DFT results

When Ag2O4PbSi (space group Pmmm) is calculated with PBE+D3 (remark: doubtful: it includes the strain energy of another functional's geometry), the formation energy from the elements is -0.85 eV/atom.
When TiTa2Nb2N5 (space group R3m) is calculated with DFT (r2SCAN), the formation energy from the elements is -1.23 eV/atom.
We ran PET-MAD-S 1.6 (machine-learned potential) on Cs2I6PbSn (space group P4/mmm) and found that its formation energy from the elements is -1.26 eV/atom.
We ran PET-OMat-S+D3(BJ) (machine-learned potential) on PtS4Sn (space group P3m1) and found that its formation energy from the elements is -0.50 eV/atom.
We ran PET-MAD-S 1.6 (machine-learned potential) on GeS2Sn (space group R-3m) and found that its formation energy from the elements is -0.29 eV/atom.
When Al2GeO6Sn (space group R3) is calculated with MACE-MPA-0 (machine-learned potential), the formation energy from the elements is -2.18 eV/atom.
We ran DFT (r2SCAN) on CHfW (space group P3m1) (remark: doubtful: it includes the strain energy of another functional's geometry) and found that its formation energy from the elements is -0.51 eV/atom.
When MgTe (P63mc) is measured, the formation enthalpy is -208 kJ/mol (powder, tabulated experimental enthalpy). We ran r2SCAN+D3(BJ) on B3 MgTe (remark: doubtful: it includes the strain energy of another functional's geometry) and found that its formation energy from the elements is -1.03 eV/atom.
When PtHg (space group P4/mmm) is calculated with DFT-PBEsol (remark: doubtful), the formation energy from the elements is -0.01 eV/atom.
We ran DFT-PBEsol on Al4C2SeTe (space group R3m) and found that its formation energy from the elements is -0.09 eV/atom.
We ran DFT (LDA) on HfO6SnSr2 (space group P4/mmm) and found that its formation energy from the elements is -3.11 eV/atom.
When MoN2W (space group Cm) is calculated with PET-MAD-S 1.6 (machine-learned potential), the formation energy from the elements is -0.45 eV/atom.
When BaRu2 (space group P6/mmm) is calculated with DFT-PBEsol, the formation energy from the elements is 0.52 eV/atom.
We ran PET-OMat-S (machine-learned potential) on Mo3S8Ta (space group P-6m2) (remark: doubtful: it includes the strain energy of another functional's geometry) and found that its formation energy from the elements is -0.91 eV/atom.
We ran DFT-PBEsol on CoPdSi2 (space group P2_1) and found that its formation energy from the elements is -0.52 eV/atom.
We ran DFT-PBE on ZrTaSi2 (space group R-3m) and found that its formation energy from the elements is -0.39 eV/atom.
When GePbSn2 (space group Pm) is calculated with DFT (LDA), the formation energy from the elements is 0.12 eV/atom.
When FeMnNi2 (space group P4/mmm) is calculated with DFT-PBE, the formation energy from the elements is 0.00 eV/atom.
When TiVGe4 (space group F222) is calculated with SCAN (remark: doubtful: it includes the strain energy of another functional's geometry), the formation energy from the elements is -0.33 eV/atom.
When Se2SnTe2Ti (space group Pm) is calculated with PBE+D3(BJ), the formation energy from the elements is -0.53 eV/atom.
We ran DFT-PBE on CoAl2 (space group P-3m1) and found that its formation energy from the elements is -0.21 eV/atom.
We ran DFT (LDA) on CuGaAsBr (space group I212121) (remark: doubtful: it includes the strain energy of another functional's geometry) and found that its formation energy from the elements is -0.24 eV/atom.
When GeNiPtSi (space group Pm) is calculated with DFT-PBEsol, the formation energy from the elements is -0.55 eV/atom.
We ran DFT-PBE on Cs2CuBiBr6 (space group P4/mmm) and found that its formation energy from the elements is -1.17 eV/atom.
We ran MACE-MPA-0 (machine-learned potential) on InLiO6Sn2 (space group Pmm2) and found that its formation energy from the elements is -1.64 eV/atom.
In experiments on CSi (P63mc), the formation enthalpy is -65.2 kJ/mol (6H, 298 K). When 6H-CSi (initial space group P63mc) is calculated with SCAN (remark: doubtful: it includes the strain energy of another functional's geometry), the formation energy from the elements is -0.34 eV/atom.
When HfO4Sn (space group Cm) is calculated with SevenNet-0+D3(BJ) (machine-learned potential), the formation energy from the elements is -2.62 eV/atom.
We ran PET-OMAD-S (machine-learned potential) on Cu3PS4 (space group Pmc2_1) and found that its formation energy from the elements is -0.22 eV/atom.
When Cu6SnGe (space group Pmm2) is calculated with DFT-PBE (remark: doubtful: it includes the strain energy of another functional's geometry), the formation energy from the elements is 0.03 eV/atom.
When Mg2Mn3AlSe8 (space group R-3m) is calculated with SevenNet-0 (machine-learned potential), the formation energy from the elements is -0.72 eV/atom.
We ran MACE-MPA-0 (machine-learned potential) on O8TaTiZr2 (space group C2/m) and found that its formation energy from the elements is -3.25 eV/atom.
As measured, AlO3Y (Pnma) has a formation enthalpy of -1813.4 kJ/mol, or -3.7589 eV/atom (perovskite, 298 K). When AlO3Y (space group Pnma) is calculated with DFT-PBEsol, the formation energy from the elements is -3.47 eV/atom.